First-principles data

r²SCAN+U predicts that monoclinic BO3Pu [P21/m] has a V/N of 12 A^3/atom.
r2SCAN predicts that Pd3Ga [I4/mcm] has a V/N of 15 A^3/atom.
r²SCAN+rVV10 predicts that trigonal AgInS2 [P3m1] has a V/N of 24 A^3/atom. Experiment gives AgInS2 (R-3m) a volume of 19.76 Å³/atom (diffraction).
r2SCAN predicts that hexagonal Cs2Mo3O12Te [P63] has a V/N of 16 A^3/atom. When it is measured, the volume is 16.10 Å³/atom (293 K, diffraction).
r2SCAN gives rhombohedral OZr4 [R-3] a V/N of 19 A^3/atom.
r2SCAN gives FrAmF6 [R-3] a V/N of 20 A^3/atom.
r2SCAN gives Er2MnC4 [P-1] a V/N of 13 A^3/atom.
r2SCAN predicts that orthorhombic Ca2Ir2Pu [Immm] has a V/N of 23 A^3/atom.
r2SCAN predicts that orthorhombic Ge8NiY4 [Pmm2] has a V/N of 20 A^3/atom.
r2SCAN predicts that Li2CeScSe4 [P2/m] has a V/N of 23 A^3/atom.
r²SCAN+rVV10 predicts that Y5AsTe4 [I4/mmm] has a V/N of 28 A^3/atom.
r²SCAN+rVV10 gives Sr4SeS3 [P4/mmm] a V/N of 28 A^3/atom.
r2SCAN gives monoclinic CuP16Ti27 [Cm] a V/N of 15 A^3/atom.
r2SCAN predicts that NdSeS [P21/c] has a V/N of 23 A^3/atom.
r²SCAN+rVV10 gives triclinic C22H30MgO10 [P-1] a V/N of 9 A^3/atom.
r²SCAN+rVV10 predicts that orthorhombic AuBa2GaTe5 [Cmc21] has a V/N of 34 A^3/atom.